First-principles data

Task: estimate the r²SCAN+U result for Fe3OF5 (Cmmm).
Answer: volume 12 Å³ per atom

Q: What does r2SCAN meta-GGA give for Ti4SnBiN2 (P-6m2)?
A: The volume is 15 Å³ per atom.

Q: What does r²SCAN+rVV10 give for RhVSe4 (P-1)?
A: The volume is 20 Å³ per atom.

Q: What does r²SCAN+U give for Rb3Li2PuBr9 (P-3m1)?
A: The volume is 34 Å³ per atom.

Q: What does r2SCAN meta-GGA give for Mn2Rh3Zn (Cmmm)?
A: The volume is 14 Å³ per atom.

Q: What does r2SCAN meta-GGA give for Li8SrCd4 (I4/mmm)?
A: The volume is 22 Å³ per atom.

Q: What does r²SCAN+U give for Rb5Ce2Br12 (C2/m)?
A: The volume is 39 Å³ per atom.

Task: estimate the r2SCAN meta-GGA result for HfCrAs (P-62m).
Answer: volume 16 Å³ per atom

Task: estimate the r²SCAN+U result for TlMn(CO3)2 (P-1).
Answer: volume 13 Å³ per atom

Task: estimate the r²SCAN+rVV10 result for BaCuAmSe3 (Cmcm).
Answer: volume 26 Å³ per atom

Q: What does r²SCAN+rVV10 give for SeS2 (P1)?
A: The volume is 27 Å³ per atom.

Q: What does r2SCAN meta-GGA give for La3Ga2Sn3 (Cmcm)?
A: The volume is 27 Å³ per atom.

Task: estimate the r²SCAN+U result for KLiNp2Cl8 (P-1).
Answer: volume 30 Å³ per atom

Task: estimate the r²SCAN+rVV10 result for TlBaBr3 (Cmcm).
Answer: volume 38 Å³ per atom

Q: What does r²SCAN+rVV10 give for Rb5I3Br2 (C2/m)?
A: The volume is 45 Å³ per atom.

Q: What does r2SCAN meta-GGA give for Dy3CoGaSe7 (P63)?
A: The volume is 23 Å³ per atom.

Q: What does r²SCAN+U+rVV10 give for Tl2VCl5F (I4mm)?
A: The volume is 24 Å³ per atom.

Q: What does r2SCAN meta-GGA give for ScAuAl2 (Cmcm)?
A: The volume is 18 Å³ per atom.

Q: What does r²SCAN+U give for Pb3Fe2(PO4)4 (P21/c)?
A: The volume is 14 Å³ per atom.
In the lab, it shows a volume of 13.54 Å³/atom (diffraction).

Q: What does r2SCAN meta-GGA give for Zr6Rh5Ir (Immm)?
A: The volume is 18 Å³ per atom.

Task: estimate the r2SCAN meta-GGA result for ScAu4 (I4/m).
Answer: volume 18 Å³ per atom

Task: estimate the r²SCAN+rVV10 result for Cs3LiSc2Cl9 (P-3m1).
Answer: volume 27 Å³ per atom

Q: What does r²SCAN+U give for Sr2CrNpO6 (I4/m)?
A: The volume is 13 Å³ per atom.

Q: What does r²SCAN+rVV10 give for CsHBr2 (I4/mcm)?
A: The volume is 33 Å³ per atom.

Task: estimate the r2SCAN meta-GGA result for La3RhSn (Pnma).
Answer: volume 31 Å³ per atom

Q: What does r2SCAN meta-GGA give for Ca12MgPd5 (Immm)?
A: The volume is 30 Å³ per atom.

Q: What does r²SCAN+U give for TiWO4 (P2/m)?
A: The volume is 11 Å³ per atom.

Q: What does r2SCAN meta-GGA give for Ti2Nb4Zn3C3 (C2/c)?
A: The volume is 14 Å³ per atom.

Q: What does r²SCAN+U+rVV10 give for Tl2GaTiCl6 (P-1)?
A: The volume is 27 Å³ per atom.

Task: estimate the r2SCAN meta-GGA result for Zr4Ir2In5 (P2/m).
Answer: volume 21 Å³ per atom

Task: estimate the r²SCAN+U result for Cs2HgPuBr6 (Pmmn).
Answer: volume 47 Å³ per atom

Q: What does r2SCAN meta-GGA give for SrNi5Zn7 (Imm2)?
A: The volume is 14 Å³ per atom.